Computed values

r2SCAN run on MgF2 [Pa-3], at 8 GPa finished: lowest optical-branch frequency at the BZ center (negative for an imaginary mode) = 119.8 cm⁻¹, mean κ_lat (T = 300 K) = 13.84 W/m-K, mean phonon thermal conductivity κph at 300 K, excluding phonon-isotope scattering = 14.00 W/m-K; vs experimental value: MgF2 (P42/mnm) at ambient pressure: thermal conductivity = 0.151 W/(cm K) (293 K)
HSE12s run on scheelite-type LuO₄V (remark: without LO-TO splitting) finished: ω_max(Γ) = 902 cm⁻¹; vs experimental value: highest zone-centre phonon = 830 cm⁻¹ (Raman)